With PET-MAD-S 1.6 (machine-learned potential), we obtain for Ti4PdPt3Si4 in P-43m an aggregate compressional wave velocity V_P of 5.738 km s⁻¹, a polycrystalline transverse sound velocity of 2.951 km s⁻¹ and a Debye temperature derived from elastic moduli of 384.6 K.
Calculations on RuGe in Pm-3m, #221 (constrained to the RuSi lattice) with MACE-MPA-0 (machine-learned potential) yield an aggregate compressional wave velocity V_P of 7.032 km s⁻¹, a polycrystalline transverse sound velocity of 3.521 km s⁻¹ and a Debye temperature derived from elastic moduli of 505.1 K.
With CHGNet 0.3.0 (machine-learned potential), we obtain for rock salt SnSe an aggregate compressional wave velocity V_P of 2.911 km s⁻¹, a polycrystalline transverse sound velocity of 0.682 km s⁻¹ and a Debye temperature derived from elastic moduli of 76.50 K. Experimentally, SnSe (Pnma) has a transverse speed of sound of 1250 m/s (ultrasonic pulse echo). Experimentally, SnSe (orthorhombic Pnma) has a Debye temperature of 206 K (single crystal, calorimetric, heat capacity). Experimentally, SnSe (α, Pnma) has a longitudinal speed of sound of 2717 m/s.
Calculations on ThFe2 in Fd-3m, #227 (constrained to the ThOs2 lattice) with PET-OMat-S (machine-learned potential) yield an aggregate compressional wave velocity V_P of 4.284 km s⁻¹, a polycrystalline transverse sound velocity of 1.509 km s⁻¹ and a Debye temperature derived from elastic moduli of 190.5 K.